Calculated properties

VTe2 (P-6m2), +2% (0001) biaxial strain, out-of-plane dimension fixed / rVV10 (remark: without LO-TO splitting) / highest Γ-point phonon frequency 262 1/cm
Be3ZnSe4 (P-43m), at 2.5 GPa / hybrid DFT (HSE06) (remark: without LO-TO splitting) / highest Γ-point phonon frequency 578 1/cm
Ba2MgCl6 (P-62m) / hybrid DFT (HSE06) (remark: without LO-TO splitting) / highest Γ-point phonon frequency 253 1/cm
NbPt3 (Pm-3m) / DFT (PBEsol) (remark: without LO-TO splitting) / highest Γ-point phonon frequency 171 1/cm
γ-Ge3N4 / DFT (PBEsol) (remark: without LO-TO splitting) / highest Γ-point phonon frequency 826 1/cm [experiment: highest zone-centre phonon 854 cm⁻¹ (polycrystal, Raman)]
CdGa2O4 (P-42m), +2.4% (001) biaxial strain, out-of-plane dimension fixed / DFT (PBEsol) (remark: without LO-TO splitting) / highest Γ-point phonon frequency 638 1/cm
MgCd5S2Te4 (P3m1), at a pressure of 6 GPa / DFT (r2SCAN) (remark: without LO-TO splitting) / highest Γ-point phonon frequency 411 1/cm
InCu4Sn (F-43m) / PET-MAD-S 1.6 (machine-learned potential) (remark: without LO-TO splitting) / highest Γ-point phonon frequency 270 1/cm
Hf2SiC (P6_3/mmc), at the lattice parameters of Hf2SiN / hybrid DFT (HSE06) (remark: without LO-TO splitting) / highest Γ-point phonon frequency 630 1/cm
Hg3SSe2 (I-4m2) / PET-OMat-S (machine-learned potential) (remark: without LO-TO splitting) / highest Γ-point phonon frequency 210 1/cm
Pd4Ag3 (I4/mmm) / PET-OMat-S (machine-learned potential) (remark: without LO-TO splitting) / highest Γ-point phonon frequency 189 1/cm
full-Heusler HfRu2Sn / optPBE-vdW (remark: without LO-TO splitting) / highest Γ-point phonon frequency 208 1/cm
LiCo2Si (Fm-3m), at the lattice parameters of LiRh2Si / MACE-MPA-0 (machine-learned potential) (remark: without LO-TO splitting) / highest Γ-point phonon frequency 343 1/cm
CdSc2O (R3m) / DFT (PBEsol) (remark: without LO-TO splitting) / highest Γ-point phonon frequency 443 1/cm
Sn4SSe2Te (Cmmm) / DFT (PBEsol) (remark: without LO-TO splitting) / highest Γ-point phonon frequency 160 1/cm
Fe4ZrSi3 (P4/mmm) / DFT (PBEsol) (remark: without LO-TO splitting) / highest Γ-point phonon frequency 441 1/cm
Ba2Au (P-3m1), +3% [11-20]/[0001] shear strain / vdW-DF2 (remark: without LO-TO splitting) / highest Γ-point phonon frequency 80 1/cm
LaRu2Si2N (I4/mmm) / HISS (remark: without LO-TO splitting) / highest Γ-point phonon frequency 1004 1/cm
Ca2CuO3 (Immm), under uniaxial strain of -1% in the [100] direction / hybrid DFT (HSE06) (remark: without LO-TO splitting) / highest Γ-point phonon frequency 647 1/cm [experiment: unstrained Ca2CuO3 (Immm): highest zone-centre phonon 670 cm⁻¹ (powder, FTIR transmission)]
MgSnF6 (Fm-3m) / DFT (PBEsol) (remark: without LO-TO splitting) / highest Γ-point phonon frequency 644 1/cm
Ga4NSb3 (Pmm2) / hybrid DFT (HSE06) (remark: without LO-TO splitting) / highest Γ-point phonon frequency 553 1/cm
double perovskite NaLa2TaO6 / DFT (PBEsol) (remark: without LO-TO splitting) / highest Γ-point phonon frequency 725 1/cm
SrCuTeF (P4/nmm) / DFT (PBEsol) (remark: doubtful: two programs disagree under PBEsol; without LO-TO splitting) / highest Γ-point phonon frequency 270 1/cm
CdHgSTe (Cm), +1.2% [010]/[001] shear strain / Stillinger-Weber (force field) (remark: without LO-TO splitting) / highest Γ-point phonon frequency 344 1/cm